First-principles data

rhombohedral Hf3NbC4 (space group R-3m, no. 166) by MACE-MPA-0 (machine-learned potential) -> volume 12.2 Å³/atom
hcp Pd (space group P6_3/mmc, no. 194), (10-10) biaxial strain, ε = -2% by PBEsol -> volume 14.4 Å³/atom; vs measured: unstrained Pd (Fm-3m): volume 14.71 Å³/atom (diffraction)
B1 AgCl, relaxed from P21/m by PET-MAD-S 1.6 (machine-learned potential) -> volume 21.4 Å³/atom; vs measured: volume 21.33 Å³/atom (diffraction)
rhombohedral LaScO3 (space group R-3c, no. 167), at a pressure of 4 GPa by PBEsol -> volume 12.7 Å³/atom; vs measured: LaScO3 (Pnma) at ambient pressure: volume 13.31 Å³/atom (diffraction)
Cu2InGaO4 (space group P-3m1) by PBEsol -> volume 12.3 Å³/atom
monoclinic GeSi2O6 (space group C2, no. 5), (001) biaxial strain, ε = +0.5% by rigid-ion Morse (force field) -> volume 13.9 Å³/atom
monoclinic MgCd2ZnO4 (space group Cm, no. 8), at a pressure of 20 GPa by PBEsol -> volume 10.2 Å³/atom
monoclinic TaPO (space group C2/m, no. 12) by SevenNet-l3i5 (machine-learned potential) -> volume 19.2 Å³/atom